Mg2Zn5Te7 [No. 44], neutral Mg_Te defect (site 4 of 4), cell size N_atoms = 28; DFT-HSE06; calculated widest band gap in the vicinity of the Fermi level: 1.210 eV; calculated electronic gap between occupied and empty levels: 1.210 eV
SrPdF6 [No. 148]; DFT-PBEsol; calculated widest band gap in the vicinity of the Fermi level: 2.232 eV; calculated electronic gap between occupied and empty levels: 2.232 eV
cadmium iodide, Hg_Cd defect in a sheet, 1 out of 12; DFT-r2SCAN; calculated widest band gap in the vicinity of the Fermi level: 2.233 eV; calculated electronic gap between occupied and empty levels: 2.233 eV
ordered Ga0.875Al0.125Se0.875S0.125 [No. 156], Hg_Ga defect (site 4 of 7), 1 out of 21; HSE06+D3(BJ) (remark: doubtful: a missing or small moment may come from starting with too little spin, or none); calculated widest band gap in the vicinity of the Fermi level: 1.308 eV; calculated electronic gap between occupied and empty levels: 0.000 eV
bridgmanite (MgSiO3) [Pnma], Pb substituting for Si, 25% Pb; DD-PBE0; calculated widest band gap in the vicinity of the Fermi level: 5.072 eV; calculated electronic gap between occupied and empty levels: 5.072 eV [measured: undoped MgSiO3 (enstatite, Pbca): band gap = 8.8 eV (300 K, normal-incidence specular reflectance)]
Si10C9Br [No. 156], middle impurity pair; B1WC; calculated widest band gap in the vicinity of the Fermi level: 0.973 eV; calculated electronic gap between occupied and empty levels: 0.848 eV
Sc2BiSbTe6 [No. 1]; SG4; calculated widest band gap in the vicinity of the Fermi level: 0.602 eV; calculated electronic gap between occupied and empty levels: 0.602 eV
Be2ZnSe3 [No. 9]; DFT-HSE06; calculated widest band gap in the vicinity of the Fermi level: 3.562 eV; calculated electronic gap between occupied and empty levels: 3.562 eV
ordered MoSe1.5Te0.5 [No. 187]; rev-vdW-DF2; calculated widest band gap in the vicinity of the Fermi level: 0.483 eV; calculated electronic gap between occupied and empty levels: 0.483 eV [measured: MoSe1.5Te0.5 (alloy, P63/mmc): optical gap = 1.42 eV (1 layer, photoluminescence peak)]
double perovskite strontium aluminum tantalate, Cd_Ta defect, 1 out of 4; DFT-HSE06; calculated widest band gap in the vicinity of the Fermi level: 4.106 eV; calculated electronic gap between occupied and empty levels: 0.000 eV; net spin magnetic moment per cell: 3 μ_B; maximum atom-resolved spin moment: 0.381 μ_B
BaIn2O4 [No. 227], neutral V_O defect, cell size N_atoms = 28; DFT-PBEsol; calculated widest band gap in the vicinity of the Fermi level: 0.924 eV; calculated electronic gap between occupied and empty levels: 0.924 eV [measured: undoped BaIn2O4 (monoclinic, P21/c): band gap = 2.8 eV (powder, diffuse reflectance)]
Ag2Bi2O2SSe [No. 99], Te_S defect, 1 out of 4; r2SCAN+D3(BJ)-ATM; calculated widest band gap in the vicinity of the Fermi level: 0.805 eV; calculated electronic gap between occupied and empty levels: 0.805 eV
lithium hexafluoroantimonate [No. 148]; evGW0@r2SCAN; calculated widest band gap in the vicinity of the Fermi level: 10.80 eV; calculated electronic gap between occupied and empty levels: 10.80 eV
perovskite RbUO₃, Rb-site K, substituted fraction x = 1/8; TASK; calculated widest band gap in the vicinity of the Fermi level: 1.921 eV; calculated electronic gap between occupied and empty levels: 1.121 eV
FeSb4 [C2]; B3LYP+SOC; calculated widest band gap in the vicinity of the Fermi level: 1.256 eV; calculated electronic gap between occupied and empty levels: 1.256 eV
GdTlS2 [No. 166], neutral V_S defect, cell size N_atoms = 28; DFT-HSE06; calculated widest band gap in the vicinity of the Fermi level: 1.098 eV; calculated electronic gap between occupied and empty levels: 0.581 eV; net spin magnetic moment per cell: 49 μ_B; maximum atom-resolved spin moment: 7.019 μ_B
tin selenide [No. 87], Cu_Sn defect, 1 out of 12; DFT (LDA); calculated widest band gap in the vicinity of the Fermi level: 0.785 eV; calculated electronic gap between occupied and empty levels: 0.000 eV [measured: undoped SnSe (phase not stated): band gap = 0.9 eV (indirect, bulk)]
CdZn2S2Se [No. 8]; DFT (LDA); calculated widest band gap in the vicinity of the Fermi level: 1.232 eV; calculated electronic gap between occupied and empty levels: 1.232 eV
ordered Cd0.25Zn0.75Se0.5Te0.5 [No. 38], Al_Zn defect (site 1 of 2), dopant: Al, 16.7%; optB86b-vdW; calculated widest band gap in the vicinity of the Fermi level: 0.322 eV; calculated electronic gap between occupied and empty levels: 0.000 eV
Sr4RuGaO8 [No. 65], neutral V_O defect (next to 1 Ga), cell size N_atoms = 28; HLE16 (remark: not the ground state; doubtful); calculated widest band gap in the vicinity of the Fermi level: 0.293 eV
Mg3MoN4 [No. 31], As_N defect (site 3 of 3), 1 out of 16; B1WC; calculated widest band gap in the vicinity of the Fermi level: 3.093 eV; calculated electronic gap between occupied and empty levels: 3.093 eV
1T-hafnium diselenide [No. 164]; r2SCAN+D3(BJ); calculated widest band gap in the vicinity of the Fermi level: 0.812 eV; calculated electronic gap between occupied and empty levels: 0.812 eV [measured: band gap = 1.22 eV (CdI2-type layered hexagonal, single crystal, 300 K, optical absorption)]
rocksalt zinc oxide, vanadium atom occupying a Zn lattice site, dopant: V, 12.5%; r2SCANh (remark: doubtful: the run may have ended in a false, metastable or unconverged electronic or spin state); calculated widest band gap in the vicinity of the Fermi level: 2.340 eV; calculated electronic gap between occupied and empty levels: 0.000 eV [measured: undoped ZnO (phase not stated): band gap = 3.2 eV (probably optical gap)]
Ag4Zn2Sn2S2Te5I [P1], far pair; DFT-r2SCAN; calculated widest band gap in the vicinity of the Fermi level: 0.202 eV; calculated electronic gap between occupied and empty levels: 0.141 eV